Calculated properties

tetragonal Ti₆CoPt [I4/mmm, No. 139] by DFT (PBEsol) -> cell volume per atom 15.2 Å3/atom
tetragonal Ta₂Mo₃ [I4/mmm, No. 139] by PET-OMat-S (machine-learned potential) -> heat of formation -0.18 eV per atom
orthorhombic Sn₂MgO₃ [Pmn2₁, No. 31], (001) biaxial strain, ε = +1% by DFT (PBEsol) -> strong-absorption onset (α = 10 μm⁻¹) 1.448 eV, reflectance (589 nm) 28.43 %, refractive index n (λ = 589 nm) 3.036, imaginary refractive index (589 nm) 0.824, refractive index n (λ = 193 nm) 1.552, imaginary refractive index (193 nm) 1.116
trigonal MgLaNi₂Sb₂ [P3̄m1, No. 164] by PET-OMat-S (machine-learned potential) -> lowest q = 0 optical phonon frequency ν_opt (minus sign if imaginary) 74.96 cm-1
InAl2P2Sb [Cm] by HSE06 hybrid DFT (remark: doubtful) -> effective mass of electrons 0.34 m0
monoclinic AsBi [C2/m, No. 12] by DFT (PBEsol) -> G_VRH 23.02 GPa, Hill-averaged Young's modulus 58.48 GPa, Poisson's ratio (Hill) 0.270, aggregate compressional wave velocity V_P 2.928 km/s, isotropic aggregate V_S 1.643 km/s, Debye temperature derived from elastic moduli 180.0 K
monoclinic NiPdPt₆Ge₄ [Pm, No. 6] by r2SCAN meta-GGA -> density of electronic states g(E) within roughly 0.4 eV on either side of the Fermi level 0.282 states/eV per atom
hexagonal YRu [P6₃/mmc, No. 194] by HSE06 hybrid DFT -> bulk modulus K 107 GPa
monoclinic La₄CuO₇ [C2/m, No. 12] by r2SCAN meta-GGA -> cell volume per atom 15.1 Å3/atom
In2S3 [R-3c], +1% uniaxial strain along [11-20] by PET-OMAD-S (machine-learned potential) -> E_strain 0.526 meV/atom, stress along the uniaxial loading direction (positive for tension) 0.774 GPa
monoclinic ordered GeSe₀.₅Te₀.₅ [Cm, No. 8] by rev-vdW-DF2 -> bulk modulus K 28 GPa [experiment: GeSe0.5Te0.5 (alloy, R3m): bulk modulus = 43 GPa (synchrotron powder XRD in a diamond anvil cell)]
2H-silver aluminate, strained +1.2% in shear between [112̄0] and [11̄00] by Hartree-Fock -> theoretical energy gap 10.99 eV [experiment: unstrained AgAlO2 (orthorhombic β, Pna21): band gap = 2.95 eV]
cubic barium titanate by PBEsol+U -> theoretical direct band gap 2.213 eV [experiment: band gap = 3.41 eV (thermal gap from high-temperature equilibrium conductivity (above 600 C), conductivity minimum vs PO2)]
orthorhombic RuGa [Immm, No. 71] by DFT (PBEsol) -> cell volume per atom 14.0 Å3/atom [experiment: RuGa (Pm-3m): volume = 13.64 Å³/atom (diffraction)]
6R-tantalum diselenide [R3m, No. 160], +1% [112̄0] uniaxial strain by HSE06+D3(BJ) -> density of electronic states g(E) within roughly 0.2 eV on either side of the Fermi level 0.439 states/eV per atom, E_strain 1.031 meV/atom, stress along the uniaxial loading direction (positive for tension) 1.660 GPa
monoclinic GaAl₇P₂As₆ [Pm, No. 6], (100) biaxial strain, ε = +2% by DFT-LDA -> theoretical energy gap 1.10 eV
Se2Te [C2] by BLYP+D3 -> cell volume per atom 30.8 Å3/atom
tetragonal BaIrPb [P4/nmm, No. 129], under 2 GPa by r2SCAN meta-GGA -> cell volume per atom 28.2 Å3/atom
monoclinic Na₄MgSi₂Se₆ [C2, No. 5], -1% [100] uniaxial strain by DFT (PBEsol) -> cell volume per atom 23.1 Å3/atom
Hf6NiBi2 [P-62m] by r2SCAN meta-GGA -> theoretical density 13.40 g/cc, mean distance to the closest neighbouring atom 2.828 angstrom, a 7.772 angstrom, c-axis lattice parameter 3.666 angstrom, average of the 6 shortest interatomic distances from the Ni site 2.586 angstrom
cubic VIn₄ [Im3̄m, No. 229] by MACE-MPA-0 (machine-learned potential) -> G_VRH 31.19 GPa, Hill-averaged Young's modulus 78.37 GPa, C11 91.57 GPa, C12 34.59 GPa, C44 33.14 GPa, Poisson's ratio (Hill) 0.256
monoclinic Zr₂V₂B₃ [C2/m, No. 12], (010) biaxial strain, ε = +2% by AM05 -> theoretical energy gap 0.00 eV
Ca3MgZn2N2P2 [Pm] by r2SCAN+D4 (remark: doubtful: it includes the strain energy of another functional's geometry) -> heat of formation -0.93 eV per atom
tetragonal SmZn₂Ge₂ [I4/mmm, No. 139] by PET-OMat-S (machine-learned potential) (remark: doubtful: it relaxed to a cell whose proportions differ from the given one's by over 8%; without LO-TO splitting) -> highest optical phonon frequency at Γ 221 cm-1
tetragonal Co₄InSn₂Sb [I4/mmm, No. 139] by DFT (PBEsol) -> lowest q = 0 optical phonon frequency ν_opt (minus sign if imaginary) -123.5 cm-1
rutile VO2 [P42/mnm] by DFT (PBEsol) -> magnetic moment 0.33 Bohr magnetons per atom
trigonal SrCoAlO₆ [P3̄1c, No. 163] by r2SCAN meta-GGA (remark: doubtful: two programs disagree under PBEsol) -> density of electronic states g(E) within roughly 0.4 eV on either side of the Fermi level 0.504 states/eV per atom, degree of spin polarisation around E_F -99.77 %, highest spin moment of any atom 1.402 Bohr magnetons
In3AlSb4 [Pmm2] by SCAN0 -> theoretical energy gap 1.41 eV
3C-SiC [F-43m] by DFT (PBEsol) (remark: without LO-TO splitting) -> highest optical phonon frequency at Γ 786 cm-1 [experiment: highest zone-centre phonon = 797.5 cm⁻¹ (3C (zinc blende), 292 K, FTIR reflectance)]
cubic perovskite calcium ruthenium trioxide by PBEsol+SOC -> density of electronic states g(E) within roughly 0.2 eV on either side of the Fermi level 0.613 states/eV per atom, highest spin moment of any atom 0.922 Bohr magnetons, highest atom-resolved orbital moment m_L in absolute value 0.029 Bohr magnetons
tetragonal BaLaS₂F [P4/nmm, No. 129], lattice fixed to that of BaLaSe₂F by r2SCAN meta-GGA -> theoretical direct band gap 1.148 eV
trigonal CsHgTlCl₆ [P312, No. 149], +2% [112̄0] uniaxial strain by r2SCAN meta-GGA -> E_strain 0.342 meV/atom, stress along the uniaxial loading direction (positive for tension) 0.172 GPa